Calculated properties

* TiBi₂HgO₆ [P4mm], at 6 GPa: LDA theoretical minimum direct energy gap 2.033 eV
* Ni₃CoGe₂Si₂ [Pm], +1.5% biaxial strain in the (001) plane: PBE density of states N(E) averaged over approximately EF ± 0.2 eV 0.296 states/eV per atom
* V₄YLi₃O₁₂ [P1]: PBE+U net magnetization 0.10 μB per atom
* NbWCr2N2 [P4/nmm], -0.75% biaxial strain in the (100) plane: r2SCAN atomic volume 10.7 Å^3/atom
* InScYN₃ [I4mm], +2% biaxial strain in the (100) plane: PET-OMAD-S (machine-learned potential) ΔE vs. the undeformed cell 10.66 meV atom⁻¹, half-trace of the in-plane stress tensor (compression negative) 6.646 GPa
* La2TiGaO6 [P4/mmm], at 5 GPa: HSE06 maximum site-projected spin moment 0.489 μ_B
* C15 Laves phase V₂Ta, +1.2% biaxial strain in the (001) plane: PBE atomic volume 15.2 Å^3/atom [experimental value: unstrained V2Ta (Fd-3m): volume 15.29 Å³/atom (diffraction)]
* IrCr₂B₂ [Pnnm]: PBE ΔEf -0.38 eV atom⁻¹
* ScGaSb2 [P3m1]: SCAN atomic volume 32.4 Å^3/atom
* NbTaP₂ [Cm], +1.6% biaxial strain in the (010) plane, other dimensions held: PBEsol average distance from each atom to its closest neighbor 2.542 Å, distance from tantalum to the closest atom in its first coordination shell 2.537 Å, largest Ta–ligand distance in the first coordination shell 2.551 Å
* MnSe [R-3m]: r2SCAN atomic volume 19.9 Å^3/atom [experimental value: MnSe (P63mc): volume 24.70 Å³/atom (diffraction)]
* SnSSe [P1]: HSE06@PBE theoretical minimum direct energy gap 2.218 eV
* MnInO3 [R3], at 4 GPa: PBEsol net magnetization 0.20 μB per atom
* Sc4GaN5 [C2/m]: PBEsol ΔEf -1.67 eV atom⁻¹
* cubic HfO₂ [Fm-3m]: PBE polycrystalline longitudinal elastic wave velocity vl 6.181 km/s, aggregate shear-wave velocity VS 3.269 km/s, Debye temperature ΘD from the average sound velocity 488.8 K [experimental value: HfO2 (P21/c): Debye temperature 484 K (polycrystal, from elastic constants, from sonic-resonance elastic moduli)]
* ZnPbTe₂ [P-4m2]: PBEsol (remark: without LO-TO splitting) highest phonon wavenumber at q = 0 (without LO–TO splitting) 158 cm^-1